First-principles data

crystal; space group; case; functional; remark; result; experimental value
HfZr2; P-6m2; -; r²SCAN; -; "electronic DOS in a window of about ±0.2 eV centered on the Fermi energy 0.925 states/eV per atom; mean magnitude of the group velocity on the Fermi surface 3.217 10⁵ m/s; Drude plasma energy ħω_p averaged over directions 3.856 eV; Drude plasma frequency for light polarized in the basal plane 3.941 eV; ωp ∥ c 3.681 eV; direction-averaged ρλ 13.73 10⁻¹⁶ Ω m²"; -
RuGe2; C2/m; ε = +1% along [100], all other strain components zero; LDA; -; "electronic DOS in a window of about ±0.2 eV centered on the Fermi energy 0.235 states/eV per atom; strain energy per atom 1.548 meV atom⁻¹; uniaxial stress (tension positive) 3.411 GPa"; -
MgPt2Ga; P4/mmm; -; GGA-PBEsol; -; "electronic DOS in a window of about ±0.2 eV centered on the Fermi energy 0.212 states/eV per atom; mean magnitude of the group velocity on the Fermi surface 11.04 10⁵ m/s; Hill shear modulus 70.63 GPa; Hill-averaged Young's modulus 186.3 GPa; C11 247.7 GPa; C12 139.1 GPa"; -
Sc2TiInO; P4/mmm; lattice fixed to that of Sc2TiAlO; GGA-PBEsol; -; "electronic DOS in a window of about ±0.2 eV centered on the Fermi energy 0.756 states/eV per atom; spin polarisation near the Fermi level -2.77 %; largest local magnetic moment (spin contribution) 0.081 μB"; -
Pt2Ge; P-62m; lattice fixed to that of Ni2Ge; GGA-PBEsol; -; electronic DOS in a window of about ±0.2 eV centered on the Fermi energy 0.195 states/eV per atom; -
ZrV3C4; Pm-3m; -; r2SCAN-L; -; electronic DOS in a window of about ±0.2 eV centered on the Fermi energy 0.581 states/eV per atom; -
Nb3B4; Immm; +3% [010]/[001] shear strain; GGA-PBEsol; -; "electronic DOS in a window of about ±0.2 eV centered on the Fermi energy 0.295 states/eV per atom; strain energy per atom 7.015 meV atom⁻¹; tangential stress 7.265 GPa"; -
inverse Heusler Mn2RuSn; F-43m; -1% (111) biaxial strain; LDA; -; "electronic DOS in a window of about ±0.2 eV centered on the Fermi energy 1.663 states/eV per atom; mean magnitude of the group velocity on the Fermi surface 1.359 10⁵ m/s; spin polarisation near the Fermi level -20.53 %; largest local magnetic moment (spin contribution) 3.053 μB"; -
Ti6In2N; Fm-3m; -; WC; -; electronic DOS in a window of about ±0.2 eV centered on the Fermi energy 1.470 states/eV per atom; -
TiPdSn; P6_3/mmc; -; GGA-PBEsol; -; "electronic DOS in a window of about ±0.2 eV centered on the Fermi energy 0.872 states/eV per atom; Drude plasma energy ħω_p averaged over directions 4.275 eV; Drude plasma frequency for light polarized in the basal plane 2.812 eV; ωp ∥ c 6.245 eV; direction-averaged ρλ 10.15 10⁻¹⁶ Ω m²; basal-plane resistivity scaling figure of merit (ρ0λ) 21.93 10⁻¹⁶ Ω m²"; -
LuIr; P6_3/mmc; -; LDA; -; "electronic DOS in a window of about ±0.2 eV centered on the Fermi energy 0.960 states/eV per atom; mean magnitude of the group velocity on the Fermi surface 3.572 10⁵ m/s"; -
AgO2; Immm; on the lattice of LiO2; HSE; -; electronic DOS in a window of about ±0.2 eV centered on the Fermi energy 0.552 states/eV per atom; -
Mg3TiAg4; P4/mmm; lattice fixed to that of Mg3ScAg4; HSE; -; electronic DOS in a window of about ±0.2 eV centered on the Fermi energy 0.483 states/eV per atom; -
BaAuGe; P-6m2; -; PBEsol+SOC; -; electronic DOS in a window of about ±0.2 eV centered on the Fermi energy 0.837 states/eV per atom; -
ZrVPb; I4/mmm; -; AM05; -; electronic DOS in a window of about ±0.2 eV centered on the Fermi energy 0.699 states/eV per atom; -
TiV2Mo; Fm-3m; -; LDA; -; "electronic DOS in a window of about ±0.2 eV centered on the Fermi energy 1.667 states/eV per atom; mean magnitude of the group velocity on the Fermi surface 3.828 10⁵ m/s; Hill shear modulus 37.52 GPa; Hill-averaged Young's modulus 106.0 GPa; C11 303.3 GPa; C12 154.4 GPa"; -
tellurium; Pm-3m; -; r²SCAN; -; "electronic DOS in a window of about ±0.2 eV centered on the Fermi energy 0.547 states/eV per atom; mean magnitude of the group velocity on the Fermi surface 16.08 10⁵ m/s; Drude plasma energy ħω_p averaged over directions 10.79 eV; direction-averaged ρλ 6.818 10⁻¹⁶ Ω m²"; -
diamond cubic elemental tin; -; -1.2% (001) biaxial strain; HSE; -; "electronic DOS in a window of about ±0.2 eV centered on the Fermi energy 0.007 states/eV per atom; strain energy per atom 2.414 meV atom⁻¹; ⟨σ∥⟩ (tension positive) -0.895 GPa"; -
LaSiAl; P6_3/mmc; lattice fixed to that of LaGaAl; GGA-PBEsol; doubtful; "electronic DOS in a window of about ±0.2 eV centered on the Fermi energy 0.306 states/eV per atom; ωp ∥ c 1.831 eV"; unstrained LaSiAl (I41md): plasma energy 1.49 eV (single crystal, 295 K, infrared reflectivity)
Nb8Sn; Fmmm; -; mBEEF; -; electronic DOS in a window of about ±0.2 eV centered on the Fermi energy 1.000 states/eV per atom; -
MoGeSi; P4/mmm; -; GGA-PBEsol; -; "electronic DOS in a window of about ±0.2 eV centered on the Fermi energy 0.147 states/eV per atom; Hill shear modulus 166.3 GPa; Hill-averaged Young's modulus 390.3 GPa; C11 374.5 GPa; C12 116.8 GPa; C13 93.66 GPa"; -
Al5Si; Cmmm; -; GGA-PBEsol; -; "electronic DOS in a window of about ±0.2 eV centered on the Fermi energy 0.414 states/eV per atom; Drude plasma energy ħω_p averaged over directions 11.20 eV; direction-averaged ρλ 5.572 10⁻¹⁶ Ω m²"; -
AgCu; I4_1/amd; -; MS1; -; "electronic DOS in a window of about ±0.2 eV centered on the Fermi energy 0.281 states/eV per atom; mean magnitude of the group velocity on the Fermi surface 12.24 10⁵ m/s"; -
BaPdCuSi; R3m; -; r²SCAN; -; "electronic DOS in a window of about ±0.2 eV centered on the Fermi energy 0.399 states/eV per atom; mean magnitude of the group velocity on the Fermi surface 6.439 10⁵ m/s; Drude plasma energy ħω_p averaged over directions 5.042 eV; Drude plasma frequency for light polarized in the basal plane 6.109 eV; ωp ∥ c 1.279 eV; direction-averaged ρλ 15.99 10⁻¹⁶ Ω m²"; -